Calculations on the (010) surface of In2Te (Cmcm) (12.9 Å film) with hybrid DFT (HSE06) yield a calculated bandgap of 0.00 eV.
Calculations on MoWIr2Rh6Ni6 (I-42m) with hybrid DFT (HSE06) (remark: doubtful: the cell isn't fully relaxed) yield a calculated bandgap of 0.00 eV.
With HSEsol, we obtain for the (100) tetragonal KAgSe surface (P4/nmm) (8.9 Å thick layer) a calculated bandgap of 1.45 eV.
Calculations on Ca2HfZr3Ir4 (C222) with hybrid DFT (HSE06) yield a calculated bandgap of 0.00 eV.
With hybrid DFT (HSE06), we obtain for monoclinic MgWSe4 (P2/c) a calculated bandgap of 0.00 eV.
Calculations on tetragonal TaNbSn (I4mm) with HSEsol yield a calculated bandgap of 0.00 eV.
With DFT (r2SCAN), we obtain for the (100) surface of Ni8Cu3 (C2/m) (11.3 Å film) a calculated bandgap of 0.00 eV.
Calculations on the (10-11) rhombohedral Ti4Mo3 surface (R-3m) (11.3 Å thick layer) with hybrid DFT (HSE06) yield a calculated bandgap of 0.00 eV.
With r²SCAN+D3(BJ), we obtain for a sheet of trigonal AgInP2Se6 (P-31c) (1-layer-thick film) a calculated bandgap of 1.35 eV.
With DFT (r2SCAN), we obtain for a (001) film of SrNi2Ga2 (thickness ≈ 9 Å, indices referred to the ordered cell, Au substituted for the outermost Ni) a calculated bandgap of 0.00 eV.
Calculations on the (010) orthorhombic WRuO4 surface (Cmmm) (10.3 Å thick layer) with r²SCAN+rVV10 yield a calculated bandgap of 0.00 eV.
With hybrid DFT (HSE06), we obtain for a sheet of trigonal SnGeTe3 (P-31m) (2-layer) a calculated bandgap of 0.00 eV.
With DFT (PBEsol), we obtain for the (110) cubic Ra2YMoO6 surface (Fm-3m) (11.9 Å thick layer) a calculated bandgap of 0.00 eV.
With DFT (PBEsol), we obtain for orthorhombic B2AsP (Pmc21) a calculated bandgap of 0.69 eV.
Calculations on Ga4NP2As (P3m1) with r²SCAN+D3(BJ)+SOC yield a calculated bandgap of 0.00 eV.
With hybrid DFT (HSE06), we obtain for monoclinic MgHgZnCdS4 (Cm) a calculated bandgap of 1.99 eV.
Calculations on L12 MnNi3 (Pm-3m) with HISS yield a calculated bandgap of 0.00 eV. Experiment gives it a band gap of 0 eV (ordered fcc, metallic, no gap).
With rVV10, we obtain for orthorhombic Ag2CuSn2 (Fmmm) a calculated bandgap of 0.00 eV.
With PBEsol+U, we obtain for ZrTiO4 (P2/c) a calculated bandgap of 3.25 eV. When ZrTiO4 (alloy, Pbcn) is measured, the band gap is 3.65 eV (diffuse reflectance at room temperature).
Calculations on the (110) tetragonal CoPd3 surface (P4/mmm) (3.8 Å thick layer) with hybrid DFT (HSE06) yield a calculated bandgap of 0.00 eV.
Calculations on the (001) orthorhombic Rh6Zn5B surface (Immm) (18.4 Å thick layer) with r²SCAN+SOC yield a calculated bandgap of 0.00 eV.
Calculations on rhombohedral AuCrTe2 (R-3m) with PBEsol+DMFT yield a calculated bandgap of 0.00 eV.
Calculations on the (100) tetragonal Ba2Ag3Se2S2 surface (I4/mmm) (9.5 Å thick layer) with hybrid DFT (HSE06) yield a calculated bandgap of 0.00 eV.
With DFT (PBEsol), we obtain for orthorhombic Sn3Ge3Si4 (Imm2) (remark: doubtful: it relaxed to a cell whose proportions differ from the given one's by over 8%) a calculated bandgap of 0.00 eV.